Calculated properties

According to PBE+D3(BJ), Bi$_{2}$Ca$_{4}$O in I4/mmm, No. 139 (-1.5% uniaxial strain parallel to [001]) has a volume of 26 Å³/atom.

According to PET-MAD-S 1.6+D3(BJ) (machine-learned potential), gray selenium (Se) (biaxial ε$_{∥}$ = +1.6%, (0001) plane) (remark: doubtful: it relaxed to a cell whose proportions differ from the given one's by over 8%) has a volume of 28 Å³/atom. Measurements on unstrained Se (P3121) find a volume of 27.26 Å³/atom (diffraction).